Q: What does HSEsol give for InGaS2 [P63mc] (on the lattice of InGaSe2)?
A: The calculated minimum direct energy gap is 1.261 eV.

Q: What does HSE06@PBE give for Ga2Al5BN8 [#156]?
A: The calculated Eg is 4.30 eV.

Task: estimate the LDA result for ordered In0.5Ga0.5As0.5Sb0.5 [#160] (+3% (0001) biaxial strain, out-of-plane dimension fixed).
Answer: DOS within ~0.2 eV of EF 0.108 states/eV per atom and mean in-plane normal stress in the tension-positive convention 3.215 GPa

Q: What does LDA give for NbV [#221] (in the NbW lattice)?
A: The DOS within ~0.2 eV of EF is 1.922 states/eV per atom and the average band velocity magnitude at EF is 3.819 10⁵ m/s.

Task: estimate the LDA result for CdCl2-type CoCl2.
Answer: magnetization M 1.00 μ_B/atom

Q: What does PET-MAD-S 1.6 (machine-learned potential) give for Li2AgSb [#63] (+0.8% (001) biaxial strain)?
A: The volume per atom is 20.9 Å3/atom.
In the lab, unstrained Li2AgSb (F-43m) shows a volume of 17.83 Å³/atom (diffraction).

Task: estimate the PBE result for B13Ge2 [#166].
Answer: calculated density 3.383 g/cm3, mean NN distance 1.804 angstrom, unit-cell edge length a 6.311 angstrom, c-axis lattice parameter 12.20 angstrom and mean distance between the germanium site and the 4 closest atoms 2.026 angstrom

Task: estimate the PBEsol result for ordered Hf0.5Ti0.5MoSi2 [#6].
Answer: volume per atom 14.8 Å3/atom

Task: estimate the PBEsol result for tetragonal GeS2 [#122] (-0.5% (110) biaxial strain).
Answer: volume per atom 23.3 Å3/atom
Measurements on unstrained GeS2 (I-42d) find a volume of 22.88 Å³/atom (diffraction).

Task: estimate the PBEsol result for Hf3MoC4 [R-3m] (+2.25% biaxial strain in the (0001) plane).
Answer: volume per atom 12.0 Å3/atom

Task: estimate the PBE result for W2MoO9 [#123].
Answer: unit-cell edge length a 3.830 angstrom, c-axis lattice parameter 11.49 angstrom, calculated density 5.989 g/cm3, mean NN distance 1.914 angstrom, distance from tungsten to the closest atom in its first coordination shell 1.915 angstrom and maximum distance from W to its first-shell neighbors 1.919 angstrom

Task: estimate the LDA result for Sc2Ni2N3Br3 [#187] (remark: doubtful: it includes the strain energy of another functional's geometry).
Answer: formation energy per atom -0.59 eV per atom

Task: estimate the PBEsol result for ordered Zr0.5Ti0.5Se2 [#10] (-2.4% (100) biaxial strain).
Answer: calculated Eg 0.00 eV

Q: What does MACE-MPA-0 (machine-learned potential) give for Ba2ZrSnO6 [#123] (-1.2% (001) biaxial strain)?
A: The strain energy per atom is 4.070 meV per atom and the mean in-plane normal stress in the tension-positive convention is -3.706 GPa.

Q: What does HSE06 give for an atomically thin sheet of SnSSe?
A: The calculated minimum direct energy gap is 2.226 eV.

Q: What does PBE give for AuB3Sb3 [#6]?
A: The formation energy per atom is 0.58 eV per atom.

Task: estimate the LDA result for ordered AlAs0.5Sb0.5 [#160].
Answer: formation energy per atom -0.29 eV per atom

Task: estimate the HSE06 result for CsRbAgBiCl6 [#216].
Answer: calculated minimum direct energy gap 3.835 eV

Q: What does PBE give for Nb3Ta3Al2 [Pmm2]?
A: The volume per atom is 17.6 Å3/atom.

Q: What does PBEsol give for YBi2O4Cl [#123]?
A: The unit-cell edge length a is 3.844 angstrom, the c-axis lattice parameter is 8.836 angstrom, the calculated density is 7.710 g/cm3 and the mean NN distance is 2.380 angstrom.
As measured, YBi2O4Cl (P4/mmm) has a = 3.85, c = 8.884 Å (synchrotron powder XRD).

Q: What does RPBE give for ordered Na0.5Li0.5S [#194] (under uniaxial strain of +1.6% in the [1-100] direction)?
A: The calculated minimum direct energy gap is 1.086 eV.

Task: estimate the PBEsol result for zinc-blende CdSe [#216] (at a pressure of 2 GPa) (remark: without LO-TO splitting).
Answer: ω_max(Γ) 178 cm-1
In experiments on CdSe (zincblende, F-43m) at ambient pressure, the zone-centre TO phonon is 169 cm⁻¹ (300 K).

Task: estimate the PBE result for Cd2P2O7 [#12] (at a pressure of 3 GPa).
Answer: calculated minimum direct energy gap 3.575 eV

Q: What does r²SCAN give for Si2N2O [#36] (+3% (001) biaxial strain)?
A: The lowest optical phonon frequency at Γ (imaginary shown as negative) is 196.6 cm-1.

Q: What does MACE-MPA-0 (machine-learned potential) give for WO3 [#63] (+4.5% [001]/[100] shear strain) (remark: without LO-TO splitting)?
A: The ω_max(Γ) is 868 cm-1.

Q: What does PBE give for FeNiGeSi [#4]?
A: The formation energy per atom is -0.32 eV per atom.

Task: estimate the PBEsol result for CuO [#131] (-2.4% (001) biaxial strain).
Answer: DOS within ~0.2 eV of EF 0.559 states/eV per atom, average band velocity magnitude at EF 3.020 10⁵ m/s, strain energy per atom 8.073 meV per atom and mean in-plane normal stress in the tension-positive convention -4.780 GPa

Task: estimate the PBEsol result for Ni3Fe [#166] (-2% (0001) biaxial strain).
Answer: magnetization M 1.03 μ_B/atom
In the lab, unstrained Ni3Fe (Cu3Au type, Pm-3m) shows a saturation moment per atom of 1.2 μB (0 K, ordered state).

Task: estimate the r²SCAN result for Pb2BiTaO6 [#38] (+1.12% [001]/[100] shear strain).
Answer: hole effective mass (harmonic mean over directions) 0.651 m_e, strain energy per atom -0.052 meV per atom and stress in shear -0.088 GPa

Q: What does GW (G0W0 from PBE) give for Mg2ZnO3 [P-3m1]?
A: The calculated Eg is 4.86 eV.

Q: What does PW91 give for Si3CGe2 [#156] (-1.5% (0001) biaxial strain)?
A: The calculated Eg is 0.00 eV.

Q: What does MACE-MPA-0 (machine-learned potential) give for ordered ZnTe0.5Se0.5 [#156]?
A: The elastic stiffness c44 is 18.31 GPa, the Poisson's ratio (Voigt–Reuss–Hill average) is 0.306, the isotropic aggregate VP is 3.841 km s⁻¹, the polycrystalline shear wave velocity is 2.029 km s⁻¹ and the ΘD (elastic) is 225.7 K.